Computed values

Si4GeSn3 [P2], As substituting for Sn (next to 2 Si and 2 Sn), 8.33% As
functional: GGA-PBEsol
lattice constant a: 5.822 Å
lattice constant b: 5.859 Å
lattice constant c: 5.847 Å
mean distance from the doped site to its 4 nearest neighbours: 2.561 Å
change in volume per atom: -1.403 %

rhombohedral SnSi<sub>3</sub>Ge<sub>4</sub> [R3m]
functional: GGA-PBE
lattice constant a: 4.062 Å
lattice constant c: 39.96 Å

rhombohedral GaAlSb<sub>2</sub> [R3m], substitutional Zn impurity at the Ga site, 14.3% Zn-doped
functional: GGA-PBE
lattice constant a: 4.387 Å
lattice constant c: 21.57 Å
mean distance from the doped site to its 4 nearest neighbours: 2.657 Å
change in volume per atom: -0.578 %

InGaSSe [R3m], Mg substituting for In, 1 in 7
functional: PBE+D3(BJ)
lattice constant a: 3.821 Å
lattice constant c: 23.68 Å
mean distance from the doped site to its 4 nearest neighbours: 2.552 Å
change in volume per atom: -1.057 %

cubic Ca<sub>3</sub>PbF<sub>8</sub> [Pm-3m]
functional: GGA-PBE
lattice constant a: 5.644 Å

Cu4Cl3Br [P3m1], Mg substituting for Cu (site 2 of 4), 6.25% Mg
functional: GGA-PBEsol
lattice constant a: 3.808 Å
lattice constant c: 12.74 Å
mean distance from the doped site to its 4 nearest neighbours: 2.506 Å
change in volume per atom: 2.387 %

monoclinic W<sub>5</sub>S<sub>4</sub>Se<sub>2</sub>Te<sub>4</sub> [Cm], substitutional Sb impurity at the W site (next to 3 S, 2 Se and 1 Te), 20% Sb-doped
functional: r2SCAN+D3(BJ)
lattice constant a: 19.89 Å
lattice constant b: 3.422 Å
lattice constant c: 10.32 Å
mean distance from the doped site to its 6 nearest neighbours: 2.768 Å
change in volume per atom: 7.170 %

GeS, freestanding sheet
functional: GGA-PBEsol
lattice constant a: 3.752 Å
height between the outermost atoms: 2.407 Å

gahnite (ZnAl<sub>2</sub>O<sub>4</sub>)
functional: r2SCAN meta-GGA
lattice constant a: 8.081 Å
measured: a = 8.1 Å (H1_1 (spinel type), diffraction)

AlAs, substitutional Ge impurity at the As site, sublattice concentration 1/27
functional: r2SCAN meta-GGA
lattice constant a: 5.682 Å
mean distance from the doped site to its 4 nearest neighbours: 2.448 Å
change in volume per atom: 0.220 %

trigonal MgCdZnO<sub>3</sub> [P3m1], substitutional Al impurity at the Zn site, sublattice concentration 1/4
functional: GGA-PBE
lattice constant a: 3.122 Å
lattice constant c: 7.882 Å
mean distance from the doped site to its 6 nearest neighbours: 2.005 Å
change in volume per atom: -0.254 %

orthorhombic VFe<sub>2</sub>Al [Immm], substitutional Zn impurity at the Fe site, 12.5% Zn doping, +2% biaxial strain in the (110) plane
functional: GGA-PBE
lattice constant a: 4.022 Å
lattice constant b: 4.125 Å
lattice constant c: 5.833 Å
mean distance from the doped site to its 8 nearest neighbours: 2.544 Å
change in volume per atom: 1.267 %

orthorhombic Mg<sub>7</sub>ZnO<sub>8</sub> [Cmmm], substitutional N impurity at the O site (site 3 of 4), sublattice concentration 1/16
functional: DFT-LDA
lattice constant a: 5.911 Å
lattice constant b: 11.84 Å
lattice constant c: 4.182 Å
mean distance from the doped site to its 6 nearest neighbours: 2.105 Å
change in volume per atom: 0.929 %

hexagonal TaNbC<sub>2</sub> [P-6m2], substitutional P impurity at the C site, 12.5% P-doped
functional: GGA-PBE
lattice constant a: 3.160 Å
lattice constant c: 5.484 Å
mean distance from the doped site to its 6 nearest neighbours: 2.434 Å
change in volume per atom: 5.750 %

monoclinic BaSrTi<sub>2</sub>O<sub>6</sub> [Cm]
functional: GGA-PBEsol
lattice constant a: 7.956 Å
lattice constant b: 7.864 Å
lattice constant c: 3.938 Å
β of the conventional cell: 90.11 °

ottemannite Sn<sub>2</sub>S<sub>3</sub>, substitutional Bi impurity at the Sn site (site 1 of 2), 12.5% Bi-doped
functional: GGA-PBEsol
lattice constant a: 9.003 Å
lattice constant b: 3.806 Å
lattice constant c: 13.61 Å
mean distance from the doped site to its 6 nearest neighbours: 2.760 Å
change in volume per atom: 1.902 %

tetragonal Sr<sub>2</sub>HfSnO<sub>6</sub> [I4/m], substitutional Sb impurity at the Sn site, sublattice concentration 1/4
functional: GGA-PBE
lattice constant a: 5.782 Å
lattice constant c: 8.338 Å
mean distance from the doped site to its 6 nearest neighbours: 2.126 Å
change in volume per atom: 0.886 %

tetragonal Zn<sub>5</sub>SeTe<sub>4</sub> [I-4]
functional: GGA-PBEsol
lattice constant a: 9.457 Å
lattice constant c: 5.982 Å
density: 5.688 g/cm³
mean distance to the nearest neighbour: 2.538 Å
shortest distance between two atoms: 2.459 Å

ZrO2 [P42/nmc], V substituting for Zr, 1 in 8
functional: GGA-PBE
lattice constant a: 3.613 Å
lattice constant c: 5.185 Å
mean distance from the doped site to its 4 nearest neighbours: 1.861 Å
change in volume per atom: -2.329 %

orthorhombic PdNiSi<sub>2</sub> [Pmm2], substitutional C impurity at the Si site (next to 2 Ni, 4 Pd and 4 Si), 25% C-doped
functional: r2SCAN meta-GGA
lattice constant a: 3.579 Å
lattice constant b: 2.836 Å
lattice constant c: 4.953 Å
mean distance from the doped site to its 10 nearest neighbours: 2.538 Å
change in volume per atom: -2.171 %

orthorhombic WP<sub>2</sub> [Cmc2<sub>1</sub>]
functional: GGA-PBE
lattice constant a: 3.188 Å
lattice constant b: 11.22 Å
lattice constant c: 5.008 Å
density: 9.113 g/cm³
mean distance to the nearest neighbour: 2.282 Å
shortest distance between two atoms: 2.175 Å
measured: a = 3.168, b = 11.165, c = 4.975 Å (295 K, X-ray diffraction, on the paper's own axes), density = 9.17 g/cm³ (MoP2 type)

monoclinic Hf<sub>2</sub>TaNbC<sub>4</sub> [C2/m]
functional: r2SCAN meta-GGA
lattice constant a: 21.13 Å
lattice constant b: 3.213 Å
lattice constant c: 5.568 Å

tetragonal Li<sub>5</sub>TiNAs<sub>2</sub> [P4/mmm], substitutional Sc impurity at the Ti site, sublattice concentration 1/4
functional: GGA-PBEsol
lattice constant a: 5.538 Å
lattice constant c: 4.037 Å
mean distance from the doped site to its 2 nearest neighbours: 2.102 Å
change in volume per atom: 2.802 %

rhombohedral CdTiPAs [R3m], substitutional O impurity at the P site, 12.5% O-doped
functional: GGA-PBEsol
lattice constant a: 4.168 Å
lattice constant c: 18.96 Å
mean distance from the doped site to its 4 nearest neighbours: 2.392 Å
change in volume per atom: -1.815 %

rhombohedral InAl<sub>3</sub>O<sub>6</sub> [R-3]
functional: GGA-PBEsol
lattice constant a: 4.880 Å
lattice constant c: 15.23 Å

rhombohedral In<sub>3</sub>AlAsSb<sub>3</sub> [R3m]
functional: GGA-PBEsol
lattice constant a: 4.034 Å
lattice constant c: 42.75 Å

FePtPdNi [Pmmm], Al substituting for Pt, 12.5% Al
functional: GGA-PBEsol
lattice constant a: 3.641 Å
lattice constant b: 3.775 Å
lattice constant c: 3.779 Å
mean distance from the doped site to its 12 nearest neighbours: 2.623 Å
change in volume per atom: -0.468 %

tetragonal Pb<sub>5</sub>S<sub>2</sub>Se<sub>2</sub>Te [I4mm]
functional: GGA-PBEsol
lattice constant a: 4.309 Å
lattice constant c: 30.64 Å
density: 8.088 g/cm³
mean distance to the nearest neighbour: 2.918 Å
shortest distance between two atoms: 2.841 Å

hexagonal ZrMoN<sub>2</sub> [P-6m2]
functional: GGA-PBEsol
lattice constant a: 2.978 Å
lattice constant c: 5.579 Å
density: 8.340 g/cm³
mean distance to the nearest neighbour: 2.178 Å
shortest distance between two atoms: 2.140 Å

covellite CuS [P6<sub>3</sub>/mmc]
functional: GGA-PBEsol
lattice constant a: 3.755 Å
lattice constant c: 16.23 Å
density: 4.808 g/cm³
mean distance to the nearest neighbour: 2.183 Å
shortest distance between two atoms: 2.106 Å
measured: a = 3.8, c = 16.43 Å, density = 4.76 g/cm³

Sn7Ge3Si2 [P3m1], Ga substituting for Sn (site 5 of 7), 4.76% Ga
functional: GGA-PBE
lattice constant a: 4.383 Å
lattice constant c: 21.64 Å
mean distance from the doped site to its 4 nearest neighbours: 2.633 Å
change in volume per atom: -1.460 %

InGaAl3As5 [R3m], Zn substituting for Al (site 3 of 3), 1 in 12
functional: GGA-PBE
lattice constant a: 4.106 Å
lattice constant c: 50.63 Å
mean distance from the doped site to its 4 nearest neighbours: 2.491 Å
change in volume per atom: -0.197 %